Computed values

IrNb$_2$Pt$_5$ (I4/mmm) by HSE06 → mean density of states in a window of roughly ±0.2 eV centred on E$_F$ 0.724 states/eV per atom
Al$_3$N$_2$P (I$\bar{4}$m2) by r2SCAN → calculated smallest direct gap 1.003 eV
In3Al2As5 (R3m), +1.5% uniaxial strain along [0001] by r2SCAN50 → calculated smallest direct gap 3.260 eV, elastic strain energy 2.292 meV/atom, uniaxial stress σ (positive in tension) 1.942 GPa
AlGaInP$_3$ (Cc) by MACE-MPA-0 (machine-learned potential) → V/N 23 Å3/atom
rock-salt ZrC (Fm-3m), -1.5% biaxial strain in the (110) plane by HSE06 → lowest optical-branch frequency at the BZ center (negative for an imaginary mode) 401.0 cm⁻¹
rock-salt HfC (Fm-3m), +0.5% uniaxial strain along [110] by PBEsol → intrinsic resistivity at 300 K 14 μΩ cm; vs experiment: unstrained HfC (rock salt, Fm-3m): resistivity 45 μΩ cm
Cr$_4$N (Cmmm), under 7.5 GPa pressure by PBEsol+DMFT → calculated band-gap energy 0.0 eV
NbSi$_2$Ti$_2$ (P4/mbm), +3% uniaxial strain parallel to [110] by WC → V/N 15 Å3/atom
AsB$_2$In$_2$P$_3$ (P3m1) by HSE06 → mean density of states in a window of roughly ±0.2 eV centred on E$_F$ 0.220 states/eV per atom
AlN (P4$_2$/mnm), +3% uniaxial strain parallel to [110] by DD-RSH-CAM → calculated smallest direct gap 5.881 eV; vs experiment: AlN (F-43m): smallest direct gap 5.93 eV (film, spectroscopic ellipsometry)
HfRh$_9$V$_2$ (P$\bar{3}$m1) by optPBE-vdW → formation energy -0.5 eV atom⁻¹
Cd$_3$HgSSe$_3$ (Pm) by r2SCAN → electron effective mass m* 0.07 m_e